MnP-type MoAs was studied in PBEsol+DMFT, where its calculated electronic band gap equals 0.00 eV.
Sr2CaMgCl8 in Cmmm (+2% biaxial strain in the (100) plane) was studied in DFT-HSE06, where its calculated electronic band gap equals 6.14 eV.
Within HISS, CaMnIrGe2 in I-4m2 is found to have a calculated electronic band gap of 0.00 eV.
Cd2Pb3Sn3S8 in #25 ([100] axis strained uniaxially by +0.5%) was studied in r²SCAN0, where its calculated electronic band gap equals 0.88 eV.
MnZrO3 in #161 (+0.75% (0001) biaxial strain) was studied in DFT (LDA), where its calculated electronic band gap equals 1.99 eV.
Within DFT-r2SCAN, KMnBiCl6 in #149 (ferromagnetic order) is found to have a calculated electronic band gap of 3.54 eV.
ZrTiSe4 in #12 was studied in DFT-r2SCAN, where its calculated electronic band gap equals 0.27 eV.
In the lab, CdTe (P63mc) shows a band gap of 1.47 eV (film, UV-Vis absorption). Within DFT-PBEsol, wurtzite CdTe (+1.5% [0001]/[11-20] shear strain) is found to have a calculated electronic band gap of 0.71 eV.
B2 CoGa in Pm-3m (-0.75% biaxial strain in the (111) plane) was studied in DFT-HSE06, where its calculated electronic band gap equals 0.00 eV.
L12 Pd3Sn in Pm-3m (-1% biaxial strain in the (001) plane) was studied in DFT (LDA), where its calculated electronic band gap equals 0.00 eV.
Within DFT-HSE06, Cs2ZnS2 in #72 (lattice parameters set to Rb2ZnS2 values) is found to have a calculated electronic band gap of 4.00 eV.
C18H18Br2N2O2 in #2 (1 GPa) was studied in evGW@r²SCAN, where its calculated electronic band gap equals 6.12 eV.
Hf2TiSiC4 in #156 (ordered, space group P3m1, 40% unlike pairs) was studied in GW (G₀W₀@HSE06), where its calculated electronic band gap equals 1.61 eV.
Within r²SCAN-L, Lu2Nb2SiO9 in #12 is found to have a calculated electronic band gap of 0.23 eV.
Within DFT-PBEsol, Zr2AgAuCd4 in #38 (lattice parameters set to Zr2AgAuZn4 values) is found to have a calculated electronic band gap of 0.00 eV.
Within DFT-r2SCAN, TaV2Nb2Si10 in #139 (7.5 GPa) is found to have a calculated electronic band gap of 0.00 eV.
Ga3In4As4Sb3 in #160 (8 GPa) was studied in DFT-HSE06, where its calculated electronic band gap equals 1.05 eV.
Sn3STe2 in #8 was studied in DFT-HSE06, where its calculated electronic band gap equals 0.36 eV.
W2S2SeTe in P3m1 (-2% biaxial strain in the (0001) plane) was studied in DFT (LDA), where its calculated electronic band gap equals 0.73 eV.
Tl4CdHgSi2Se8 in P-42m was studied in evGW0@r²SCAN, where its calculated electronic band gap equals 1.74 eV.
Within DFT-HSE06, TaGaF3 in #221 (remark: doubtful: a missing or small moment may come from starting with too little spin, or none) is found to have a calculated electronic band gap of 0.00 eV.
C2HgN2Se2 in C2/m (at 2 GPa) was studied in HSE06+D3, where its calculated electronic band gap equals 2.82 eV.
TiZrCoSi2 in #12 was studied in MS-PBEl, where its calculated electronic band gap equals 0.00 eV.
K2Mg2SbBi in I-4m2 was studied in DD-PBE0, where its calculated electronic band gap equals 1.33 eV.
Mg2GdLi in #139 was studied in HSEsol, where its calculated electronic band gap equals 0.00 eV.
Within DFT-HSE06, InAl3As2Sb2 in #156 is found to have a calculated electronic band gap of 0.39 eV.
Measurements on unstrained SnO (P4/nmm) find a band gap of 0.7 eV. SnO in I4/m (-2.4% biaxial strain in the (100) plane) was studied in rev-vdW-DF2, where its calculated electronic band gap equals 0.94 eV.
Within r²SCAN+rVV10, Zr3HfSe2Te6 in P2/m (-1.2% biaxial strain in the (010) plane) is found to have a calculated electronic band gap of 0.00 eV.
Fe3Pt4In in Pmmm was studied in DFT-PBEsol, where its calculated electronic band gap equals 0.00 eV.
Experiment gives Kr (solid) at ambient pressure a band gap of 11.6 eV (direct). Within HSE06+D3, Kr in #229 (1.5 GPa) is found to have a calculated electronic band gap of 8.78 eV.
Within DFT-r2SCAN, Ba2Mg6Si2Ge in Cm is found to have a calculated electronic band gap of 0.00 eV.
Within PBEsol+DMFT, NbVBr6 in #162 is found to have a calculated electronic band gap of 0.00 eV.